First-principles data

Task: estimate the r2SCAN-L result for Ag1 In2 Ni2 (space group P3m1, trigonal).
Answer: volume 17.3 Å³/atom

Q: What does r2SCAN give for Hg3 Mg2 Te7 Zn2 (space group R3m, rhombohedral) (biaxially strained by -1.5% in the (10-10) plane)?
A: The volume is 32.5 Å³/atom.

Q: What does HSE06 give for Cu2CdSiS4 (space group Pmn21) (+1.5% biaxial strain in the (010) plane)?
A: The volume is 19.8 Å³/atom.
When unstrained Cu2CdSiS4 (Pmn21) is measured, the volume is 19.24 Å³/atom (diffraction).

Task: estimate the HSE06 result for Hf1 O8 Ti3 (space group Immm, orthorhombic) ([100] axis strained uniaxially by +1.6%).
Answer: volume 10.9 Å³/atom

Task: estimate the SevenNet-0 (machine-learned potential) result for Fe1 Hf1 Sb1 (space group P63mc, hexagonal).
Answer: volume 18.2 Å³/atom

Task: estimate the rVV10 result for laitakarite (Bi4Se3) (space group R-3m, rhombohedral) ([11-20] axis strained uniaxially by -1.2%).
Answer: volume 31.8 Å³/atom
In experiments on unstrained Bi4Se3 (R-3m), the volume is 30.08 Å³/atom (diffraction).

Task: estimate the AM05 result for Li4WO5 (space group I4).
Answer: volume 9.0 Å³/atom

Task: estimate the PBEsol result for Ga3 Ru7 (space group C2/m, monoclinic).
Answer: volume 13.6 Å³/atom

Task: estimate the PET-MAD-S 1.6+D3(BJ) (machine-learned potential) result for 36H-SiC.
Answer: volume 10.2 Å³/atom
When it is measured, the volume is 10.33 Å³/atom (diffraction).

Task: estimate the PBEsol result for Au7In2Ga2 (space group C2/m) (at 15 GPa).
Answer: volume 16.7 Å³/atom

Task: estimate the PBEsol result for Cd4 O5 Sn1 (space group R3m, rhombohedral) (8 GPa).
Answer: volume 15.0 Å³/atom

Q: What does r2SCAN+rVV10 give for Nb1 S1 Te3 Zr1 (space group P3m1, trigonal)?
A: The volume is 26.7 Å³/atom.

Task: estimate the r2SCAN result for Hf1 S3 Sr1 (space group Cmcm, orthorhombic).
Answer: volume 23.5 Å³/atom

Q: What does SevenNet-l3i5 (machine-learned potential) give for Ba2 Nd1 O6 Ru1 (space group Fm-3m, cubic)?
A: The volume is 15.9 Å³/atom.

Task: estimate the PET-OMat-S (machine-learned potential) result for Ba1 Ga2 Ge1 Zn1 (space group F222, orthorhombic) (I-4m2 ordering).
Answer: volume 23.2 Å³/atom

Task: estimate the PET-OMat-S (machine-learned potential) result for Ta2Ni (space group I4/mmm).
Answer: volume 15.7 Å³/atom
As measured, Ta2Ni (I4/mcm) has a volume of 15.55 Å³/atom (diffraction).